1. Sc₂YLaO₆ (space group Cm): PBEsol hole conductivity effective mass (directional harmonic mean) 1.797 m_0
2. (112̄0) AlGaO₃ surface (space group R3c), 4.9-Å-thick slab: HSE06@PBE electron affinity 4.43 eV
3. Pb2ZrTiO6 (space group I4mm), neutral Zr interstitial, 30-atom cell: HSE06 calculated largest eigenvalue gap in the neighborhood of the Fermi level 1.116 eV, calculated occupied-unoccupied gap 1.116 eV
4. Hf2NbTi3C6 (space group C2/m), neutral Ti vacancy (site 2 of 2), 24-atom cell: PBE average outward displacement of the defect's nearest neighbors 0.055 Å, maximum host-atom displacement Δr_max 0.067 Å
5. InS, P substituting for S in a sheet, 25% P: PBE (remark: doubtful) WF 5.54 eV
6. α-silver(II) fluoride (space group Pbca), two-dimensional (2D) nanosheet, layer count 1: PBE+D3(BJ) WF 7.20 eV
7. HfFe₂O₄ (space group Fd3̄m): PBE unit-cell edge length a 8.771 Å, density ρ 6.972 g cm⁻³, average nearest-neighbor distance ⟨dNN⟩ 2.027 Å, average distance between Hf and its 4 nearest neighbours 1.978 Å
8. Al3AsSb2 (space group P3m1): PBEsol Voigt–Reuss–Hill shear modulus 30.36 GPa, Young's modulus E in the Hill approximation 77.60 GPa, elastic stiffness coefficient c11 102.1 GPa, elastic stiffness coefficient c12 39.28 GPa
9. cobalt ditelluride, (010) surface slab, ~9 Å thick, outermost Te replaced by S: PBEsol WF 5.04 eV
10. (110) CuLiH₂ surface (space group I4̄2d), 6.0-Å-thick slab: PBE electron affinity 2.60 eV
11. (112̄0) WTaC surface (space group P3m1), 6.1-Å-thick slab: r2SCAN calculated energy gap 0.00 eV
12. BiSbSeTe₂, point defect V_{Te}× (next to 2 Bi and 1 Sb) in a sheet, 20-site supercell, all Δμ = 0 relative to the elemental phases: PW91 (remark: doubtful: it includes the strain energy of another functional's geometry) defect formation enthalpy ΔHf 1.29 eV
13. (001) rutile chromium dioxide surface (space group P4₂/mnm), 5.8-Å-thick slab: PBEsol surface energy σ 1.42 J/m^2
14. ordered Sn₀.₅Si₀.₅O₂ (space group Cmmm), point defect V_{Sn}×, 24-site supercell, all Δμ = 0 relative to the elemental phases: WC (remark: doubtful: it includes the strain energy of another functional's geometry) defect formation enthalpy ΔHf 8.56 eV
15. zinc-blende AlAs (space group F-43m): AM05 calculated largest eigenvalue gap in the neighborhood of the Fermi level 1.526 eV, calculated occupied-unoccupied gap 1.526 eV; vs experiment: band gap 2.16 eV
16. CdHgZnTe3 (space group Imm2), (100) surface, 9.0 Å film: r2SCAN calculated lowest direct band-gap energy E_dir 1.427 eV
17. tin disulfide, two-dimensional (2D) nanosheet: revPBE+D3(BJ) electron affinity 4.90 eV
18. Pt3Ni3Ge2Si (space group Pm): PET-OMat-S (machine-learned potential) volume 13.8 Å³ per atom
19. WMo3S3Te5 (space group Cm), neutral Mo vacancy (site 1 of 3), 24-atom cell, from the pure elements: rev-vdW-DF2 (remark: doubtful: it includes the strain energy of another functional's geometry) defect formation enthalpy ΔHf 3.44 eV
20. (100) zirconium germanate surface (space group I4̄m2), 7.6-Å-thick slab: r2SCAN calculated energy gap 3.36 eV
21. (100) distrontium cuprate surface (space group Immm), 7.1-Å-thick slab: PBE surface energy σ 1.17 J/m^2
22. calcium bromide chloride (space group P2/m): r2SCAN volume 31.0 Å³ per atom
23. (112̄0) ordered Cd₀.₅Zn₀.₅Te surface (space group P3m1), 6.6-Å-thick slab: r2SCAN average nearest-neighbor distance ⟨dNN⟩ 2.653 Å, film thickness (nucleus to nucleus) 4.984 Å, minimum atomic pair distance r_min 2.578 Å
24. ScYSi₂O₇ (space group C2), point defect Bi_{Si}, 1/6 substitution: r2SCAN total spin moment ms of the cell 1 Bohr magnetons, maximum site-projected spin moment 0.348 Bohr magnetons
25. delta-hafnium nitride: SevenNet-0 (machine-learned potential) E_form -1.78 eV/atom; vs experiment: formation enthalpy -373.6 kJ/mol, or -1.936 eV/atom (298 K, Kubaschewski thermochemical tables)
26. (010) magnesium germanium arsenide surface (space group Pna2₁), 12.6-Å-thick slab: PBEsol electron affinity 4.16 eV
27. GeSb2Se4 (space group R3m), In substituting for Ge, 1 in 4: r2SCAN (remark: doubtful: it includes the strain energy of another functional's geometry) energy of substitution -0.69 eV
28. GaRbF₄, (100) surface slab, film thickness ~7 Å, plane indexed on the ordered lattice, Br replacing the outermost F atoms: HSE06@PBE calculated energy gap 5.49 eV
29. ordered W₀.₅Mo₀.₅ (space group Imma): LDA (VWN) average DOS within approximately ±0.2 eV of the Fermi level 0.535 states/eV per atom
30. (112̄0) wurtzite gallium phosphide surface, 7.7-Å-thick slab: PBE+D3(BJ) electron affinity 3.80 eV; vs experiment: GaP (cubic, F-43m): electron affinity 3.8 eV
31. VSc₂N₃, (101̄0) surface slab, film thickness ~8 Å, {211}-oriented with respect to the parent cubic axes, In in place of the outermost Sc: PBE average DOS within approximately ±0.2 eV of the Fermi level 0.318 states/eV per atom, spin polarisation of the electronic states near the Fermi level 16.01 %, maximum site-projected spin moment 0.846 Bohr magnetons
32. Ti₅ZrN₆ (space group P3̄m1), point defect V_{Ti}× (site 1 of 3), calculated in a cell of 48 atoms: r2SCAN average DOS within approximately ±0.4 eV of the Fermi level 0.355 states/eV per atom